First-principles data

## L12 InPt₃
LDA results
volume: 15.7 Å³/atom
experiment: volume 15.86 Å³/atom (diffraction)

## Au₃Zr in P6₃/mmc
PET-MAD-S 1.6 (machine-learned potential) results
volume: 18.6 Å³/atom

## Sr3Ca3CoCu2Al3 in Cm, at 2 GPa
HSE06 results
volume: 29.0 Å³/atom

## MgTe in P4₂/mnm
LDA results
volume: 34.3 Å³/atom
experiment: MgTe (P63mc): volume 33.00 Å³/atom (diffraction)

## AgScSeTe in R-3m, at 1 GPa
MACE-MPA-0 (machine-learned potential) results
volume: 24.9 Å³/atom

## ZnIrFeHf in F-43m
r²SCAN+rVV10 results
volume: 14.9 Å³/atom

## Pd₄Mo in I4/m, +1% biaxial strain in the (001) plane
LDA results
volume: 14.3 Å³/atom

## Ru₂Mo₃Cr in R-3m
vdW-DF2 results
volume: 16.0 Å³/atom

## Be₆S₅O in P31m, -0.8% biaxial strain in the (0001) plane
PET-MAD-S 1.6 (machine-learned potential) results
volume: 12.8 Å³/atom

## half-Heusler LuNiSb in F-43m, at 8 GPa
optB86b-vdW results
volume: 18.8 Å³/atom
experiment: LuNiSb (F-43m) at ambient pressure: volume 20.04 Å³/atom (diffraction)

## TaFeTeSe₂ in Pm
rVV10 results
remark: not the ground state
volume: 23.2 Å³/atom

## PbSn₂GeSe₂Te₂ in Pm, +1.6% biaxial strain in the (001) plane
r²SCAN+rVV10 results
volume: 30.0 Å³/atom

## InTl₂RbBr₄ in P2/m
PBEsol results
volume: 36.1 Å³/atom

## CdPb₆STe₆ in R3m, -1.5% biaxial strain in the (0001) plane
HSE06 results
volume: 31.9 Å³/atom

## Cd6Te5Se in P31m
TM results
volume: 33.4 Å³/atom

## GaNi₃La₂ in P-6m2
PBEsol results
volume: 19.5 Å³/atom

## PdAuAgSn in I-4m2
PBEsol results
volume: 17.3 Å³/atom

## GaAg₂Ti₃ in P4/mmm
HSE06 results
volume: 16.5 Å³/atom

## PbCuRhTi in F-43m
TPSSh results
volume: 15.9 Å³/atom

## chalcopyrite ZnSiN₂, -0.5% biaxial strain in the (001) plane
PET-OMAD-S (machine-learned potential) results
volume: 10.2 Å³/atom

## B2NP in P-4m2
WC results
volume: 8.6 Å³/atom

## Ga₂AlAg₃O₆ in C2/m
r²SCAN+D3(BJ) results
volume: 11.5 Å³/atom

## ReV₂ in P-3m1
r²SCAN results
volume: 13.6 Å³/atom

## ordered Mg₀.₂₅Cd₀.₂₅Zn₀.₅O in P3m1
PET-OMat-S+D3(BJ) (machine-learned potential) results
volume: 13.1 Å³/atom

## InB4P4Sb in I-4
LDA results
volume: 14.5 Å³/atom

## Cu₄YLa in F-43m
r²SCAN results
volume: 17.6 Å³/atom

## ordered Cd₀.₇₅Hg₀.₂₅S₀.₇₅Te₀.₂₅ in R3m
PBEsol results
volume: 27.0 Å³/atom

## CrMgTeO₆ in P312
HSEsol results
volume: 10.5 Å³/atom

## Au₂MgBa in R-3m
MACE-MPA-0 (machine-learned potential) results
volume: 27.6 Å³/atom

## Zn₂CuRu in P4/mmm
r²SCAN results
volume: 12.9 Å³/atom

## Ga₄Ni₃CoGe₄ in I-42m, -3.6% uniaxial strain along [110]
r²SCAN results
volume: 14.1 Å³/atom

## magnetite (Fe₃O₄) in Fd-3m, at 20 GPa
r²SCAN+rVV10 results
volume: 9.9 Å³/atom
experiment: Fe3O4 (Fd-3m) at ambient pressure: volume 10.53 Å³/atom (8 K, diffraction)